Computed values

CaO3 (Aea2) was studied in GGA-PBEsol, where its volume equals 12.0 Å^3/atom.
Ca2Sc3InO8 (Cm) was studied in PBE0-1/3, where its volume equals 11.9 Å^3/atom.
Cs2Tl3Br5 (C2/m) was studied in HSE, where its volume equals 43.5 Å^3/atom.
Within GGA-PBEsol, Tl7InTe4 (P3m1) is found to have a volume of 33.1 Å^3/atom.
NaAgGa2Te4 (I-4) was studied in HSE, where its volume equals 32.6 Å^3/atom.
ordered RhAl0.625Ga0.375 (P1) was studied in PET-OMAD-S+D3(BJ) (machine-learned potential), where its volume equals 13.2 Å^3/atom.
Hf4CuGa (P4/mcc) was studied in GGA-PBEsol, where its volume equals 18.5 Å^3/atom.
Within GGA-PBEsol, InGa2N2As (Imm2) is found to have a volume of 15.9 Å^3/atom.
Within MACE-MPA-0 (machine-learned potential), NbIr3Si2 (P4/mmm) is found to have a volume of 14.0 Å^3/atom.
NbO2 (P2_1/c) was studied in r²SCAN, where its volume equals 11.7 Å^3/atom. Experiment gives NbO2 (I41/a) a volume of 11.68 Å³/atom (diffraction).
Within EAM (force field), Ti7Co6 (R-3m) (remark: doubtful: it relaxed to a cell whose proportions differ from the given one's by over 8%) is found to have a volume of 14.4 Å^3/atom.
Al4SeS3Cl4 (P3m1) was studied in rev-vdW-DF2, where its volume equals 23.9 Å^3/atom.
Within r²SCAN, Ba6NiAu (P-31c) is found to have a volume of 51.0 Å^3/atom.
AuBiOS (Cmme) was studied in GGA-PBEsol, where its volume equals 17.9 Å^3/atom.
Within GGA-PBEsol, BaAg2SiSe2Te2 (Fmm2) is found to have a volume of 28.0 Å^3/atom.
MgIn3Ga2O8 (Imm2) was studied in SevenNet-0 (machine-learned potential), where its volume equals 12.8 Å^3/atom.